DFT results

| compound | space group | system | theory | remark | result | measured |
|---|---|---|---|---|---|---|
| monoclinic Au$_{8}$In$_{2}$Sb | C2/m, monoclinic | - | GGA-PBEsol | - | atomic volume 19 A^3/atom | - |
| tetragonal ZnY$_{2}$Pd$_{3}$ | P4/mmm, tetragonal | (001) biaxial strain, ε = +1% | SG4 | doubtful: the k-mesh, or the interpolation on it, may be too coarse | electronic density of states near the Fermi level (within about 0.2 eV) 0.499 states/eV per atom; E$_{strained}$ − E$_{unstrained}$ 1.691 meV/atom; half-trace of the in-plane stress tensor (compression negative) 1.700 GPa | - |
| wurtzite-derived ZnSiN$_{2}$ | - | shear strain of +4.5% between the [001] and [100] directions | r²SCAN | - | average electron effective mass 0.34 m₀ | - |
| orthorhombic CrCu$_{2}$ | Pnma, orthorhombic | - | MACE-MPA-0 (machine-learned potential) | not the ground state | lowest optical phonon frequency at Γ (imaginary shown as negative) 84.23 cm⁻¹ | - |
| Heusler ZrCo$_{2}$Al | - | with the lattice vectors of ZrCo$_{2}$Ga | rev-vdW-DF2+SOC | - | magnetic moment 0.2 Bohr magnetons per atom | unstrained ZrCo2Al (L2_1, Fm-3m): saturation moment per atom 0.152 μB |
| tetragonal TiGeO$_{4}$ | I-4m2, tetragonal | - | HSE | - | atomic volume 11 A^3/atom | - |
| trigonal ThCu$_{2}$P$_{2}$ | P-3m1, trigonal | - | r²SCAN | - | atomic volume 18 A^3/atom | volume 18.18 Å³/atom (diffraction) |
| tetragonal In$_{2}$GaPBi$_{2}$ | I-4m2, tetragonal | shear strain of +3.6% between the [001] and [110] directions | PBEsol+D3(BJ) | - | electronic density of states near the Fermi level (within about 0.2 eV) 0.095 states/eV per atom | - |
| NiAs-type ScTe | - | - | GGA-PBEsol | - | electronic density of states near the Fermi level (within about 0.2 eV) 0.791 states/eV per atom | - |
| tetragonal Ni$_{6}$AgAu | P4/mmm, tetragonal | in the ferromagnetic phase | GGA-PBEsol | - | calculated bandgap 0.0 eV | - |
| rhombohedral MgSc$_{2}$ZrO$_{6}$ | R3, rhombohedral | - | HSE | - | atomic volume 12 A^3/atom | - |
| In2B2As3Sb | Fmm2 | - | r²SCAN | - | atomic volume 22 A^3/atom | - |
| orthorhombic Mn$_{5}$Co$_{6}$In | Cmmm, orthorhombic | - | BEEF-vdW | doubtful: it includes the strain energy of another functional's geometry | enthalpy of formation 0.0 eV atom⁻¹ | - |
| tetragonal Sc$_{2}$NiAg | P4/mmm, tetragonal | - | GGA-PBEsol | - | ρ$_{calc}$ 6.158 g/cm³; mean nearest-neighbour distance 2.772 Å; unit cell dimension a 3.188 Å; unit-cell edge length c 6.806 Å; mean distance d$_{avg}$ of the 8 nearest atoms from the Ni site 2.717 Å | - |
| Li2MgSn | F-43m | - | GGA-PBEsol | - | electronic density of states near the Fermi level (within about 0.2 eV) 0.079 states/eV per atom; G$_{Hill}$ 26.81 GPa; E$_{VRH}$ 65.20 GPa; elastic stiffness constant C$_{11}$ 52.75 GPa; elastic stiffness constant C$_{12}$ 31.04 GPa; elastic stiffness constant C$_{44}$ 48.29 GPa | - |
| orthorhombic Cs$_{3}$SbO$_{4}$ | Imm2, orthorhombic | - | PET-MAD-S 1.6+D3(BJ) (machine-learned potential) | - | lowest optical phonon frequency at Γ (imaginary shown as negative) -36.52 cm⁻¹ | - |